First-principles data

| Crystal | Space group | System | Method | Result | experimental value |
|---|---|---|---|---|---|
| La3Cr2N6 | I4/mmm | - | DFT (PBEsol) | lattice constant a 3.805 Å; lattice constant c 19.77 Å; density 7.020 g/cm³; mean distance to the nearest neighbour 2.046 Å; shortest distance between two atoms 1.789 Å | a = 3.853, c = 20.508 Å |
| Nb2MoO8 | P1 | Zr substituting for Nb (site 2 of 2), 1 in 6 | DFT (PBEsol) | lattice constant a 3.872 Å; lattice constant b 3.919 Å; lattice constant c 10.36 Å; mean distance from the doped site to its 6 nearest neighbours 2.079 Å; change in volume per atom 0.900 % | - |
| Sc3Rh2Al | P4/mmm | - | DFT (r2SCAN) | lattice constant a 3.249 Å; lattice constant c 9.932 Å | - |
| 21R-SiC | - | Cd on the Si site (site 3 of 7), 4.76% Cd doping | DFT (r2SCAN) | lattice constant a 3.101 Å; lattice constant c 53.34 Å; mean distance from the doped site to its 4 nearest neighbours 2.182 Å; change in volume per atom 2.409 % | - |
| Co3NiSi8 | P4/mmm | Bi on the Si site (next to 2 Co and 2 Ni), 1 out of 32 | DFT (r2SCAN) | lattice constant a 3.791 Å; lattice constant c 10.77 Å; mean distance from the doped site to its 4 nearest neighbours 2.472 Å; change in volume per atom 2.563 % | - |
| wolframite-type GaTaO4 | P2/c | H on the O site (next to 2 Ga and 1 Ta), 1 out of 16 | DFT (r2SCAN) | lattice constant a 4.583 Å; lattice constant b 5.563 Å; lattice constant c 4.997 Å; mean distance from the doped site to its 3 nearest neighbours 2.040 Å; change in volume per atom 0.152 % | - |
| Zn2Sn2As3Sb | P1 | - | DFT (r2SCAN) | lattice constant a 5.981 Å; lattice constant b 5.986 Å; lattice constant c 7.324 Å; density 5.539 g/cm³; mean distance to the nearest neighbour 2.529 Å; mean distance from Zn to its 4 nearest neighbours 2.513 Å | - |
| CsCuS4 | P212121 | - | hybrid DFT (HSE06) | lattice constant a 5.299 Å; lattice constant b 9.100 Å; lattice constant c 13.90 Å | a = 5.25, b = 8.709, c = 13.45 Å (diffraction, on the paper's own axes) |
| Ga7AlP8 | R3m | - | DFT (r2SCAN) | lattice constant a 3.858 Å; lattice constant c 75.58 Å | - |
| Ru | - | substitutional Sb atom, 1 out of 36 | DFT (r2SCAN) | lattice constant a 2.716 Å; lattice constant c 4.293 Å; mean distance from the doped site to its 12 nearest neighbours 2.752 Å; change in volume per atom 1.245 % | - |
| HgZn6S5Se2 | Cm | - | DFT (r2SCAN) | lattice constant a 6.749 Å; lattice constant b 3.897 Å; lattice constant c 22.73 Å | - |
| η-carbide-type Ti3Cu3O | - | Cd on the Ti site, 1 out of 12 | DFT (r2SCAN) | lattice constant a 11.22 Å; mean distance from the doped site to its 2 nearest neighbours 2.486 Å; change in volume per atom 1.676 % | - |
| Ti5O | C2/c | - | DFT (r2SCAN) | lattice constant a 9.903 Å; lattice constant b 5.098 Å; lattice constant c 7.579 Å | - |
| Nb2Te | P4/nmm | I on the Te site, 1 out of 8 | r2SCAN+D3(BJ) | lattice constant a 3.473 Å; lattice constant c 10.69 Å; mean distance from the doped site to its 5 nearest neighbours 2.939 Å; change in volume per atom 0.807 % | - |
| Pb2CdS2Se | P1 | P on the Se site, 1 out of 5 | DFT (r2SCAN) | lattice constant a 4.210 Å; lattice constant b 4.330 Å; lattice constant c 9.106 Å; mean distance from the doped site to its 6 nearest neighbours 2.899 Å; change in volume per atom -2.721 % | - |
| Y6RuIn2 | P31m | Sn on the In site, 1 out of 6 | DFT (r2SCAN) | lattice constant a 8.515 Å; lattice constant c 3.990 Å; mean distance from the doped site to its 9 nearest neighbours 3.233 Å; change in volume per atom -0.069 % | - |
| LiAlSe2 | I-42d | Ge on the Al site, 25% Ge doping | DFT (r2SCAN) | lattice constant a 5.873 Å; lattice constant c 10.95 Å; mean distance from the doped site to its 4 nearest neighbours 2.541 Å; change in volume per atom 2.023 % | - |
| La3Ni4Ga2 | C2/m | - | DFT (PBEsol) | lattice constant a 10.09 Å; lattice constant b 4.179 Å; lattice constant c 8.150 Å; density 7.725 g/cm³; mean distance to the nearest neighbour 2.572 Å; β of the conventional cell 98.44 ° | - |
| Y2RhSi2 | C2/m | - | DFT (r2SCAN) | lattice constant a 10.57 Å; lattice constant b 4.208 Å; lattice constant c 10.07 Å; density 5.692 g/cm³; mean distance to the nearest neighbour 2.644 Å; β of the conventional cell 118.7 ° | - |
| fergusonite LuNbO4 | C2/c | - | hybrid DFT (HSE06) | lattice constant a 6.986 Å; lattice constant b 10.86 Å; lattice constant c 5.039 Å | a = 6.981, b = 10.827, c = 5.041 Å (single crystal, single-crystal X-ray diffraction, on the paper's own axes) |
| Pb4S3Se | R-3m | - | DFT (r2SCAN) | lattice constant a 4.260 Å; lattice constant c 41.73 Å | - |
| Cu2CoTi3S8 | R-3m | - | DFT (r2SCAN) | lattice constant a 6.969 Å; lattice constant c 17.22 Å | - |
| In2Al4As5Sb | P3m1 | - | DFT (r2SCAN) | lattice constant a 4.161 Å; lattice constant c 20.59 Å | - |
| GdCoSi3 | I4mm | Al substituting for Si (5-fold site), 1 in 15 | DFT (PBEsol) | lattice constant a 4.039 Å; lattice constant c 9.494 Å; mean distance from the doped site to its nearest neighbour 2.287 Å; change in volume per atom 0.814 % | - |
| ilmenite-type ZnSiO3 | R-3 | Ge substituting for Zn, 1 in 8 | hybrid DFT (HSE06) | lattice constant a 4.746 Å; lattice constant c 14.23 Å; mean distance from the doped site to its 3 nearest neighbours 1.999 Å; change in volume per atom 3.107 % | - |
| Co4Al13 | Pnnm | - | DFT (r2SCAN) | lattice constant a 12.29 Å; lattice constant b 14.33 Å; lattice constant c 8.123 Å | - |
| GaB4P4Sb | I-4 | Si substituting for P, 1 in 16 | DFT (r2SCAN) | lattice constant a 7.672 Å; lattice constant c 4.870 Å; mean distance from the doped site to its 3 nearest neighbours 2.037 Å; change in volume per atom 0.413 % | - |
| ScCu5Sn2 | P4/mmm | Y on the Sc site, 1 out of 4 | DFT (r2SCAN) | lattice constant a 4.301 Å; lattice constant c 6.735 Å; mean distance from the doped site to its 14 nearest neighbours 3.010 Å; change in volume per atom 1.722 % | - |
| Nb6IrNi | Pm-3 | Au on the Ir site, 1 out of 4 | DFT (r2SCAN) | lattice constant a 5.119 Å; mean distance from the doped site to its 12 nearest neighbours 2.898 Å; change in volume per atom 0.606 % | - |
| RaPdO2 | Cmcm | Sr on the Ra site, 25% Sr doping | hybrid DFT (HSE06) | lattice constant a 5.935 Å; lattice constant b 9.094 Å; lattice constant c 5.359 Å; mean distance from the doped site to its 4 nearest neighbours 2.569 Å; change in volume per atom -3.247 % | - |
| Ca2Pt2In3Sn | Cm | Zn on the In site (next to 5 Ca, 3 In, 3 Pt and 1 Sn), 8.33% Zn doping | DFT (r2SCAN) | lattice constant a 10.58 Å; lattice constant b 4.419 Å; lattice constant c 7.683 Å; mean distance from the doped site to its 12 nearest neighbours 3.124 Å; change in volume per atom -0.836 % | - |
| 2H-NbS2 | - | Ge on the S site, 6.25% Ge doping | r2SCAN+rVV10 | lattice constant a 3.331 Å; lattice constant c 11.91 Å; mean distance from the doped site to its 3 nearest neighbours 2.418 Å; change in volume per atom -1.484 % | - |